Formula  Symmetry  Method  Remark  Volume [Å³ per atom]  measured
Fe2Pd8Al intermetallic  C2/m, no. 12  EAM (force field)  -  14  -
InGaAl2O6 (indium gallium aluminum oxide)  C2/c, no. 15  SevenNet-l3i5+D3(BJ) (machine-learned potential)  -  12  -
CaZrN2 (calcium zirconium nitride)  Imma, no. 74  HSE03+SOC  -  13  -
Ta4Pd intermetallic  Fmmm, no. 69  DFT-PBEsol  -  17  -
ErOs2Si2  I4/mmm  SevenNet-0 (machine-learned potential)  -  17  volume = 16.31 Å³/atom (diffraction)
Y3Au5 intermetallic  P-62m, no. 189  hybrid DFT (HSE06)  -  22  -
ScIn2N3  Immm  PET-MAD-S 1.6 (machine-learned potential)  -  12  -
CuIrIn4  P4/mmm  PET-MAD-S 1.6 (machine-learned potential)  -  21  -
InAsF6  R-3, no. 148  hybrid DFT (HSE06)  -  17  -
Mn2Al3Ga3  C222  hybrid DFT (HSE06)  doubtful  16  -
Bi2Ge2O7  C2/m, no. 12  DFT-PBEsol  -  15  -
Au2Sb (gold antimonide)  P63/mmc, no. 194  TM  -  21  -